TaWS2Se2 in P3m1
functional: PBE+D3(BJ)
near-Fermi-level density of states (DOS, window half-width ≈ 0.4 eV): 0.357 states/eV per atom

Ga4AlB3N4As4 in P3m1
functional: PBEsol
near-Fermi-level density of states (DOS, window half-width ≈ 0.4 eV): 0.066 states/eV per atom
formation energy referenced to the P3m1 phases of GaAlNAs and GaBNAs: 46.34 meV per atom

ordered In$_{0.2}$Ga$_{0.4}$Al$_{0.4}$N in Cm
functional: HSE06@PBE
computed maximum gap around the Fermi energy: 2.157 eV
computed occupied-unoccupied gap: 2.157 eV

LaCo4Zn in P-6m2
functional: SCAN
near-Fermi-level density of states (DOS, window half-width ≈ 0.4 eV): 0.894 states/eV per atom
spin polarization near E$_{F}$: -62.83 %
maximum atom-resolved spin moment: 1.593 μB

CrCo$_{2}$Si (110) surface in Fm$\bar{3}$m, 7.9 Å thin film
functional: optB88-vdW
near-Fermi-level density of states (DOS, window half-width ≈ 0.2 eV): 1.013 states/eV per atom
spin polarization near E$_{F}$: 59.49 %
maximum atom-resolved spin moment: 2.628 μB

lanthanum oxyiodide in P4/nmm
functional: LDA
computed minimum direct energy gap: 3.560 eV
measured: band gap 4.82 eV (powder, diffuse reflectance)

ordered Sc$_{0.5}$Al$_{0.5}$N (11$\bar{2}$0) surface in P3m1, 5.0 Å thin film
functional: PBE
computed minimum direct energy gap: 1.879 eV

tetragonal germanium dioxide (100) surface, 6.7 Å thin film
functional: PBE+D3(BJ)
ionization potential (IP): 8.44 eV

4H-silicon carbide (10$\bar{1}$0) surface in P6$_{3}$mc, hydrogen-terminated film, 10.7 Å thick
functional: HSE06@PBE
computed minimum direct energy gap: 3.567 eV
measured: bulk SiC (3C, F-43m): smallest direct gap 6.0 eV (298 K)

cesium tetrabromopalladate(II) in P4/mmm
functional: PBEsol
a: 7.680 Å
cell length c: 4.839 Å

CsSrCl3 in Cmcm
functional: PET-MAD-S 1.6 (machine-learned potential)
isotropic shear modulus μ (Hill approximation): 8.76 GPa
Young's modulus (Voigt–Reuss–Hill average): 22.78 GPa
ν$_{H}$: 0.300
longitudinal acoustic velocity (polycrystalline average): 3.119 km/s
S-wave velocity of the polycrystalline material: 1.668 km/s
Debye characteristic temperature from elastic data: 170.4 K

TaPt$_{3}$ (100) surface in Pmmn, 9.1 Å thin film
functional: EAM (force field)
E$_{surf}$: 1.81 J/m²